Calculated properties

compound, space group, theory, volume [Å³ per atom], experiment
ZnTe (zinc telluride), "R-3m, #166", rVV10, 29.0, ZnTe (F-43m): volume = 28.08 Å³/atom (diffraction)
NiTi, Pnma, DFT-PBEsol, 13.1, NiTi (P21/m): volume = 13.70 Å³/atom (diffraction)
Cu₂MgSSiTe₃, "Cm, #8", DFT (LDA), 24.1, -
Mg2PbMnO6, R3, PBEsol+U, 10.8, -
Sc4Mo4B5C, P1, DFT-PBEsol, 13.6, -
Ba₅CaMg₄, "P4/mmm, #123", DFT-PBEsol, 41.4, -
Ir5Pt, Cmmm, SevenNet-0 (machine-learned potential), 14.8, -
CPSc₃, "Cmcm, #63", DFT-PBEsol, 16.1, -